TiTaSiGe (Pmmm) / PET-OMat-S (machine-learned potential) / heat of formation: -0.32 eV atom⁻¹
Sn$_2$GeSi (Cm) / DFT-PBE (remark: doubtful: it includes the strain energy of another functional's geometry) / heat of formation: 0.24 eV atom⁻¹
TaSbO$_5$ (I4mm) / SevenNet-0 (machine-learned potential) / heat of formation: -1.97 eV atom⁻¹
Ge$_5$Si (P3m1) / LAK / heat of formation: 0.02 eV atom⁻¹
Fe2Ga (Cmmm) / DFT-PBEsol / heat of formation: -0.01 eV atom⁻¹
Hf3Ti2N5 (R-3m) / SevenNet-0 (machine-learned potential) / heat of formation: -1.78 eV atom⁻¹
Hf2SSe2Te (P3m1), P3m1 order with 30% unlike pairs / DFT-PBE (remark: doubtful: it includes the strain energy of another functional's geometry) / heat of formation: -1.31 eV atom⁻¹
NaCd$_4$As$_3$ (R$\bar{3}$m) / DFT-PBEsol / heat of formation: -0.17 eV atom⁻¹
InScAl$_2$N$_4$ (Pm) / DFT-PBE / heat of formation: -1.02 eV atom⁻¹
AsAlNSb (R3m) / PET-MAD-S 1.6 (machine-learned potential) / heat of formation: 0.42 eV atom⁻¹
Pb5Zn3S7Se (P3m1) / DFT-PBE / heat of formation: -0.48 eV atom⁻¹
TaHf$_2$NbSi$_4$ (Pmmm) / DFT-r2SCAN (remark: doubtful: it includes the strain energy of another functional's geometry) / heat of formation: -0.34 eV atom⁻¹
Ga$_3$ScO$_6$ (Cm) / DFT-PBE / heat of formation: -2.26 eV atom⁻¹
Pb$_2$BiAsO$_6$ (P4/mmm) / DFT-PBE / heat of formation: -0.87 eV atom⁻¹
CdSiAs2 (Aem2) / DFT (LDA) / heat of formation: -0.05 eV atom⁻¹; vs observed: CdSiAs2 (I-42d): formation enthalpy -74.5 kJ/mol, or -0.193 eV/atom
dititanium nitride (R$\bar{3}$m) / rev-vdW-DF2 (remark: doubtful: it includes the strain energy of another functional's geometry) / heat of formation: -1.38 eV atom⁻¹; vs observed: Ti2N (P42/mnm): formation enthalpy -397.4 kJ/mol (handbook value quoted as experimental)
ZnHfO3 (R3c) / DFT-r2SCAN / heat of formation: -2.96 eV atom⁻¹
Re$_3$B (Cmcm) / MS2 (remark: doubtful: it includes the strain energy of another functional's geometry) / heat of formation: -0.15 eV atom⁻¹
CoNiPI (P3m1) / revPBE (remark: doubtful: it relaxed to a cell whose proportions differ from the given one's by over 8%) / heat of formation: 0.15 eV atom⁻¹
NbMo2CN2 (P-6m2) / PET-OMat-S (machine-learned potential) / heat of formation: -0.64 eV atom⁻¹
Ag$_3$Sn (Pm$\bar{3}$m) / WC / heat of formation: -0.02 eV atom⁻¹; vs observed: Ag3Sn (Pmmn): formation enthalpy -18.76 kJ/mol, or -0.04862 eV/atom (298.15 K, solid-state EMF at 327-427 K)
Ni5CoSi2Ge (Amm2) / DFT-PBE (remark: doubtful: it includes the strain energy of another functional's geometry) / heat of formation: -0.36 eV atom⁻¹
In$_3$Ga$_2$AlN$_6$ (P3m1) / PET-OMAD-S (machine-learned potential) / heat of formation: -0.37 eV atom⁻¹
Sn$_2$Ge$_2$STe$_3$ (Cm) / PET-MAD-S 1.6 (machine-learned potential) / heat of formation: -0.18 eV atom⁻¹
Sr$_2$ScTaO$_6$ (P4/mmm) / LAK (remark: doubtful: it includes the strain energy of another functional's geometry) / heat of formation: -3.49 eV atom⁻¹
TaNbW$_2$ (C2/m), ordered C2/m structure with 67% unlike-atom pairs / PET-OMat-S (machine-learned potential) / heat of formation: -0.04 eV atom⁻¹
MnCrTi2 (Fm-3m) / r2SCAN+rVV10 (remark: doubtful: it includes the strain energy of another functional's geometry) / heat of formation: 0.15 eV atom⁻¹
cadmoselite (cadmium selenide) / DFT (LDA) / heat of formation: -0.54 eV atom⁻¹; vs observed: formation enthalpy -141.9 kJ/mol (α, 298.15 K, from vapour pressure at 813-1013 K, Knudsen effusion)
BaCoOSe (Cmcm) / DFT-PBE / heat of formation: -1.38 eV atom⁻¹
manganese selenate (Pnma) / PBE+U / heat of formation: -1.52 eV atom⁻¹
GaAl$_3$O$_6$ (Pm) / DFT (LDA) (remark: doubtful: it includes the strain energy of another functional's geometry) / heat of formation: -2.92 eV atom⁻¹
Ga$_2$InAs$_2$Sb (Cm) / PET-OMat-S (machine-learned potential) / heat of formation: -0.23 eV atom⁻¹